Calculated properties

moganite (SiO<sub>2</sub>) (C2/c, #15) ((010) biaxial strain, ε<sub>∥</sub> = +1.6%, ε<sub>⊥</sub> = 0) was studied in DFT-HSE06, where its calculated min. direct gap equals 7.852 eV. As measured, unstrained SiO2 (P42/mnm) has an optical gap of 8.75 eV (single crystal, 290 K, optical absorption threshold). Within PET-OMat-S (machine-learned potential), RuCu3Ga5 (I-4m2) is found to have a formation energy from the elements of 0.04 eV per atom. Within DFT-HSE06, CsYHgSe<sub>3</sub> (cesium yttrium mercury selenide) (Cmcm, #63) (+1.5% strain applied along the [010] axis) is found to have a lattice parameter a of 4.264 angstrom, a unit cell dimension b of 16.52 angstrom, a unit-cell edge length c of 11.08 angstrom, a crystallographic density D<sub>x</sub> of 5.611 g/cm³, an average distance from each atom to its closest neighbor of 2.859 angstrom and a minimum first-shell coordination distance d<sub>min</sub> of Cs of 3.725 angstrom. Experiment gives CsYHgSe3 (Cmcm) a = 4.223, b = 15.839, c = 10.997 Å (153 K, diffraction, on the paper's own axes). Experiment gives unstrained CsYHgSe3 (orthorhombic, Cmcm) a density of 5.954 g/cm³ (calculated from X-ray cell). RhCs3Cl6 (R-3, rhombohedral) was studied in DFT-r2SCAN (remark: doubtful), where its reciprocal of the direction-averaged inverse hole effective mass equals 5.927 mₑ.